Calculated properties

r2SCAN+U run on Mg₁₄ZnFeSi₈O₃₂ (space group P-1) finished: cell volume per atom = 10.4 Å^3/atom
LDA run on Zr4SiC3 (space group P63/mmc) finished: crystal density = 6.34 g/cm³, signed distance to the hull of all other phases (positive above) = 44 meV atom⁻¹, DOS at EF = 0.25 per eV per atom
r2SCAN+rVV10 run on BaYCuTe₃ (space group Cmcm) finished: crystal density = 6.03 g/cm³, signed distance to the hull of all other phases (positive above) = -35 meV atom⁻¹, E_coh per atom = 4.52 eV atom⁻¹
HSE06 run on neodymium metaphosphate (space group C222₁) finished: crystal density = 3.57 g/cm³, signed distance to the hull of all other phases (positive above) = -12 meV atom⁻¹
r²SCAN run on MnCo₃Ge₂ (space group P-3m1) finished: equilibrium crystal shape (ECS) elongation = 1, flatness of the Wulff construction = 1.26, Wulff-averaged surface energy = 1.53 J/m^2, 5 nm particle formation energy = -0.017 eV atom⁻¹, sphericity of the equilibrium crystal shape = 0.91
r²SCAN run on SrCo₂As₂ (space group I4/mmm) finished: bulk modulus = 75 GPa
r2SCAN+rVV10 run on P4S6 (space group P21/m) finished: bulk modulus = 12 GPa
r²SCAN run on Ho₅BTe₄ (space group I4) (remark: 4f moments left out) finished: net spin moment = 0.00 Bohr magnetons per atom
DD-RSH-CAM with spin-orbit coupling run on K₃GeTe₃ (space group C2/c) finished: calculated minimum direct energy gap less the fundamental gap with the dielectric-dependent range-separated hybrid DD-RSH-CAM = 0.04 eV
DD-RSH-CAM with spin-orbit coupling run on BaBi₂O₄ (space group C2/m) finished: calculated band-gap energy = 5.00 eV
HSE06 run on Y₂Si₄CN₆ (space group P2₁/c) finished: calculated band-gap energy = 4.35 eV
HSEsol run on Sr₃Ga₂O₆ (space group R3c) finished: formation energy from the elements = -2.57 eV atom⁻¹
G₀W₀@r2SCAN run on cubic perovskite BZO, start: r²SCAN finished: minimum over k of Ec(k) − Ev(k) in r2SCAN-based G0W0 = 5.49 eV, energy difference between the lowest direct and fundamental quasiparticle gaps (G₀W₀, r²SCAN starting point) = 0.31 eV; vs measured: smallest direct gap 4.89 eV (cubic perovskite, UV-visible transmittance)
r²SCAN run on Nb₃VS₆ (0001) surface (space group P6₃22) (remark: on (0001), with the saddle 0.48 eV below the gas) finished: Ea(NH₃(g) dissociative adsorption, r2SCAN) = 0.00 eV
r²SCAN run on skutterudite Rh₂Ge₃S₃ finished: G-modulus = 77 GPa, E-modulus = 190 GPa
r2SCAN+rVV10 run on olivine LiMgAsO₄ finished: calculated band-gap energy = 4.55 eV
r²SCAN run on YZnGe (space group P6₃/mmc) finished: equilibrium crystal shape (ECS) elongation = 1, flatness of the Wulff construction = 1.08, Wulff-averaged surface energy = 1.24 J/m^2, 5 nm particle formation energy = -0.576 eV atom⁻¹, sphericity of the equilibrium crystal shape = 0.94, contribution of {0001} to the surface area of the equilibrium crystal shape (ECS) = 1.4 %
r²SCAN run on ScHf₅ (10-10) surface (space group P-62m) (remark: on the ScHf side of (10−10), next to Hf) finished: Ea(H₂* dissociation, r2SCAN) = 0.10 eV, ETS(H₂ dissociation, r²SCAN) = -0.19 eV
r²SCAN run on PdSe (space group P42/m) finished: meta-GGA (r2SCAN) adsorption energy for *H = -0.20 eV
r²SCAN run on reidite (zirconium orthosilicate) (space group I4₁/a) finished: formation energy from the elements = -3.36 eV atom⁻¹; vs measured: ZrSiO4 (I41/amd): formation enthalpy -2024 kJ/mol (298 K, NIST-JANAF thermochemical tables)
r2SCAN+rVV10 run on pyrite-type gold diantimonide finished: net spin moment = 0.00 Bohr magnetons per atom
DD-RSH-CAM, as a correction to r2SCAN run on alpha-aluminium oxide (0001) surface (remark: about 0.6 eV more on a face of like energy) finished: DD-RSH-CAM ionization potential = 8.65 eV, E_vac − E_CBM (DD-RSH-CAM) = -1.47 eV; vs measured: Al2O3 (amorphous): electron affinity 3 eV
r²SCAN run on Sr₂Sc₂O₅ (space group Pbam) finished: electron DOS mass = 0.98 m₀, hole DOS mass = 6.55 m₀, smallest vertical gap to the next band up among states near the conduction band edge = 0.45 eV, electron effective mass in the lightest direction = 0.78 m₀, maximum directional electron effective mass = 1.17 m₀, magnitude of the exchange splitting of the conduction band edge = 0.00 eV
r2SCAN+rVV10 run on Ca₂MgBi₂ (space group Cmc2₁) finished: formation energy from the elements = -0.90 eV atom⁻¹